DFT results

At the DFT-PBEsol level, Cu2 Ni1 Ru5 in R3̄m shows a magnetic moment of 0.13 μB/atom.

According to HSE06+D3(BJ), O8 Rh1 S1 Se1 in Cm (at 8 GPa) has a magnetic moment of 0.09 μB/atom.

At the DFT-PBEsol level, PtNi6Au in P4/mmm (-0.75% biaxial strain in the (001) plane) shows a magnetic moment of 0.49 μB/atom.

According to OFR2, Al1 Co1 Mn1 Pt1 in F4̄3m has a magnetic moment of 1.25 μB/atom.

According to PBEsol+SOC, Ir1 K4 S4 in C2/m (remark: not the ground state) has a magnetic moment of 0.30 μB/atom.

According to DFT-PBEsol, FeB-type MnB in Pnma (+1.5% biaxial strain in the (010) plane, other dimensions held) has a magnetic moment of 0.91 μB/atom. In the lab, unstrained MnB (Pnma) shows a saturation moment per atom of 0.92 μB (10 K, vibrating sample magnetometry).

At the hybrid DFT (HSE06) level, Co2 La1 Zn2 in I4/mmm (cell parameters taken from LaPt₂Zn₂) shows a magnetic moment of 0.58 μB/atom.

According to DFT-PBEsol, Cu1 Ge1 U1 in P6̄m2 has a magnetic moment of 0.83 μB/atom.